Simulation summary

When NiS (P63/mmc) is measured, the formation enthalpy is -92.8 kJ/mol (NiAs type, 298 K). α-NiS [P63/mmc] was studied in DFT-PBEsol, where its formation enthalpy equals -0.39 eV atom⁻¹.
Experiment gives PtAl2 (Fm-3m) a formation enthalpy of -252 kJ/mol (quoted from the de Boer and Pretorius compilations). Within PBEsol+SOC, fluorite-type platinum dialuminide [Fm-3m, cubic] (remark: doubtful: it includes the strain energy of another functional's geometry) is found to have a formation enthalpy of -0.86 eV atom⁻¹.
Within DFT-PBE, ordered LiBa0.5Sr0.5B3S6 [P1, triclinic] is found to have a formation enthalpy of -0.93 eV atom⁻¹.
C1 Ge2 Si2 Sn1 [Imm2, orthorhombic] was studied in DFT-PBE (remark: doubtful: it includes the strain energy of another functional's geometry), where its formation enthalpy equals 0.39 eV atom⁻¹.
Within DFT-PBEsol, Ba2 O6 Pb1 Zn3 [C2, monoclinic] is found to have a formation enthalpy of -1.90 eV atom⁻¹.
Within MACE-MPA-0 (machine-learned potential), Hf3 N6 Nb2 Ta1 [P3m1, trigonal] is found to have a formation enthalpy of -1.45 eV atom⁻¹.
GeCSi10 [Cm] was studied in DFT (LDA), where its formation enthalpy equals 0.10 eV atom⁻¹.
An atomically thin sheet of ordered PtSe1.75Te0.25 [Cm, monoclinic] (1 ML) was studied in PET-MAD-S 1.6 (machine-learned potential) (remark: doubtful: it includes the strain energy of another functional's geometry), where its formation enthalpy equals -0.42 eV atom⁻¹.
Within DFT-PBEsol, PtGe2 [Pnnm] is found to have a formation enthalpy of -0.39 eV atom⁻¹.
Within PET-MAD-S 1.6 (machine-learned potential), ordered Ga0.125Al0.875As0.5Sb0.5 [Cm, monoclinic] is found to have a formation enthalpy of -0.39 eV atom⁻¹.
Ge4 Nb1 Re1 [C2/m, monoclinic] was studied in MACE-MPA-0 (machine-learned potential), where its formation enthalpy equals -0.10 eV atom⁻¹.
Ge1 O12 Si4 Sn1 [C2, monoclinic] was studied in DFT-PBEsol (remark: doubtful: it includes the strain energy of another functional's geometry), where its formation enthalpy equals -2.41 eV atom⁻¹.
Within MACE-MPA-0 (machine-learned potential), B2 K3 Nb3 O12 [P-62m, hexagonal] is found to have a formation enthalpy of -2.63 eV atom⁻¹.
BaSrTiHfO6 [I-4] was studied in DFT-r2SCAN (remark: doubtful: it includes the strain energy of another functional's geometry), where its formation enthalpy equals -3.59 eV atom⁻¹.
C6 Ge2 Si1 Sn3 [Cm, monoclinic] was studied in DFT-PBE, where its formation enthalpy equals 0.56 eV atom⁻¹.
Within PW91, C2 Si1 Ti1 [R3m, rhombohedral] (remark: doubtful: it includes the strain energy of another functional's geometry) is found to have a formation enthalpy of -0.13 eV atom⁻¹.